Within DFT (PBE), LiNiAl2 (Fm-3m) is found to have a lattice parameter along the a axis of 5.888 Å.
The (11-20) face of MgGeN2 (P3m1) (slab thickness = 6.5 Å) was studied in r2SCAN+D3(BJ), where its conduction band minimum below the vacuum level equals 3.73 eV.
Within DFT (PBEsol), the (001) face of rocksalt NaF (slab thickness = 4.7 Å) is found to have an E_vac − E_VBM of 6.76 eV.
Within r2SCAN+D3(BJ), a neutral C monovacancy (V_C) (next to 2 Hf and 4 Ta) in HfTa4C5 (C2/m) (30-atom supercell, elemental reference states) (remark: doubtful: it includes the strain energy of another functional's geometry) is found to have a ΔEf of 1.15 eV.
P substituting for C in 2H-SiC (P63mc) (1 in 24) was studied in HSE06 hybrid DFT, where its calculated largest spacing between adjacent energy levels near the Fermi level equals 2.891 eV and its calculated HOMO-LUMO gap equals 0.000 eV. In experiments on undoped SiC (2H, P63mc), the band gap is 3.2 eV.
Sb2SeTe2 (R3m) was studied in PBEsol+D3(BJ), where its calculated Eg equals 0.17 eV. When Sb2SeTe2 (alloy, R-3m) is measured, the band gap is 0.24 eV (300 K, infrared transmission).
Within HSE06 hybrid DFT, a substitutional As impurity at the Se site (As_Se) in Mg2SnZn3S3Se3 (P31m) (1-in-9 replacement) is found to have a largest on-site spin moment of 0.187 μ_B.
Within DFT (PBEsol), a neutral N monovacancy (V_N) (next to 3 Hf and 3 Ti) in Ti2HfCN2 (P3m1) (+2.4% biaxial strain in the (0001) plane, 24-atom supercell) is found to have a mean outward relaxation of the nearest neighbours around the defect of 0.071 Å and a maximum host-atom displacement of 0.105 Å.
A neutral N monovacancy (V_N) (site 4 of 6) in GaAl2N3 (P3m1) (48-atom supercell, elemental reference states) was studied in PET-OMat-S (machine-learned potential), where its ΔEf equals 4.54 eV.
The (110) face of CoPtNi (I4mm) (slab thickness = 7.4 Å) was studied in r2SCAN meta-GGA (remark: doubtful: it includes the strain energy of another functional's geometry), where its E_surf equals 2.25 J/m^2.
Within DFT (PBE), Pt2GeSi (Pmc21) is found to have an atomic volume of 16.1 Å^3/atom.
The (110) surface of Heusler Ni2MnSn (Fm-3m) (8.6 Å film) was studied in PET-OMat-S (machine-learned potential), where its E_surf equals 1.28 J/m^2.